DFT results

| Formula | Symmetry | Case | experiment | Theory | Remark | Result |
|---|---|---|---|---|---|---|
| NaLiSeO₄ | I-4 | (100) facet, 5.3-Å-thick slab | - | TASK | - | IP 6.89 eV |
| Mg₂MnCoNi₄N₂ | I4/mmm | - | - | PBEsol+DMFT | not the ground state | maximum dynamically screened moment of a d shell in the paramagnetic state 3.106 μB; highest instantaneous on-site magnetic moment of the d electrons 3.328 μB |
| B-niobium pentoxide | C2/c | Zr_Nb center, 1 in every 8 substituted | - | mBEEF | doubtful: it includes the strain energy of another functional's geometry | ΔE_sub 0.30 eV |
| Ag₁₄GaGe | Amm2 | - | - | DFT-r2SCAN | - | density of electronic states g(E) within roughly 0.4 eV on either side of the Fermi level 0.275 states/eV per atom |
| La6CO5 | C2/m | neutral O interstitial, 36-atom cell | - | DFT-PBEsol | - | density of electronic states g(E) within roughly 0.4 eV on either side of the Fermi level 0.326 states/eV per atom |
| VMoMn2Co12 | Imm2 | - | - | DFT-r2SCAN | doubtful: two programs disagree under PBEsol | magnetization M 1.32 μB/atom |
| CuO | I4/m | (100) surface, 10.3 Å film | - | DFT-PBEsol | - | density of electronic states g(E) within roughly 0.2 eV on either side of the Fermi level 0.593 states/eV per atom |
| SrNi₄Sn₂ | I4/mcm | (101) facet, 10.9-Å-thick slab | - | DFT-r2SCAN | - | theoretical Eg 0.00 eV |
| copper(II) orthovanadate | P2₁/c | Ag_Cu center (site 2 of 2), 1 in every 6 substituted | - | DFT-HSE06 | not the ground state | theoretical gap between the highest occupied and lowest unoccupied levels 2.000 eV; total spin magnetic moment of the cell 4 μB; maximum local spin moment 0.742 μB |
| alpha-TeO2 | P41212 | - | volume 14.66 Å³/atom (diffraction) | SevenNet-l3i5 (machine-learned potential) | - | atomic volume 15.7 Å³ per atom |
| Zr₆FeCo₅ | Cmmm | (010) facet, 6.7-Å-thick slab | - | DFT-r2SCAN | - | average nearest-neighbour interatomic distance 2.687 Å; height difference between the highest and lowest nuclei in the film 4.557 Å; shortest nearest-neighbor distance 2.599 Å |
| ScAgH₄Cr₂O₁₀ | P-1 | Cr-site vanadium, 1 in every 6 substituted | - | r²SCAN+rVV10 | - | total spin magnetic moment of the cell 1 μB; maximum local spin moment 0.456 μB |
| IGZO | R3m | (11-20) facet, 8.3-Å-thick slab | - | DFT-r2SCAN | - | electron affinity 4.39 eV |
| Ga₂AlBAs₄ | Cm | C_As center (site 1 of 4), 1 in every 36 substituted | - | DFT (LDA) | doubtful: it includes the strain energy of another functional's geometry | ΔE_sub 1.60 eV |
| HfRh₃Ge₂ | P6₃/mmc | (10-10) facet, 7.3-Å-thick slab | - | DFT-HSE06 | - | theoretical Eg 0.00 eV |
| CsTlK2S2 | Pmn21 | - | - | SevenNet-l3i5 (machine-learned potential) | - | formation enthalpy -0.92 eV/atom |
| Ti₄WGe₃ | I4/mcm | (101) facet, 11.3-Å-thick slab | - | r²SCAN+SOC | doubtful: it includes the strain energy of another functional's geometry | surface energy 2.00 J m-2 |
| SrCaHgAs₂ | Cmc2₁ | (110) facet, 12.7-Å-thick slab | - | DFT-r2SCAN | - | surface energy 0.89 J m-2 |
| Ba2SrCaTe4 | P2/m | - | - | DFT-r2SCAN | - | formation enthalpy -2.03 eV/atom |
| PdPtAg₇ | P-6 | - | - | DFT-PBEsol | - | formation enthalpy 0.03 eV/atom |
| MgSc2Sn2 | P4/mbm | - | - | WC | - | density of electronic states g(E) within roughly 0.4 eV on either side of the Fermi level 0.526 states/eV per atom |
| HfZr₂ | P6/mmm | (10-10) facet, 4.3-Å-thick slab | bulk HfZr2 (phase not stated): band gap 0 eV (a metal, no gap) | HISS | - | theoretical Eg 0.00 eV |
| YPtPdIn | - | (110) film, about 12 Å thick, with Ga for the outermost In | - | DFT-PBEsol | - | WF 3.54 eV |
| PtSnTe | Pca2₁ | (100) facet, 9.7-Å-thick slab | - | optB88-vdW | - | density of electronic states g(E) within roughly 0.2 eV on either side of the Fermi level 0.368 states/eV per atom |
| MgRh2PtB | P4/mmm | - | - | DFT-PBEsol | - | density of electronic states g(E) within roughly 0.4 eV on either side of the Fermi level 0.631 states/eV per atom |
| KLiS | P6₃/mmc | - | - | DFT-HSE06 | - | formation enthalpy -1.29 eV/atom |
| RbCuZnS₂ | Cmme | - | - | optB88-vdW | - | atomic volume 23.0 Å³ per atom |
| InSn | Pmmn | (001) surface, 13.4 Å film | - | HISS | - | WF 4.28 eV |
| Fr3HCl2 | P-3m1 | - | - | r²SCAN0 | - | theoretical widest gap in the density of states around EF 4.498 eV; theoretical gap between the highest occupied and lowest unoccupied levels 4.498 eV |
| RbGeF₂Cl | P2₁/m | (010) facet, 18.0-Å-thick slab | - | SG4 | - | IP 5.78 eV |
| ordered WS₀.₅Se₁.₅ | Pmm2 | V_W⁰ center (site 3 of 4), 24-atom simulation cell | - | rVV10 | doubtful: the moment doesn't fit the electron count, so bands are partly filled on this k-mesh | total spin magnetic moment of the cell 0.612 μB; maximum local spin moment 0.065 μB |
| Co3CuAl2 | P4mm | neutral Al vacancy (next to 4 Al, 9 Co and 1 Cu), 24-atom cell, from the pure elements | - | MS0 | doubtful: it includes the strain energy of another functional's geometry | defect formation energy 2.57 eV |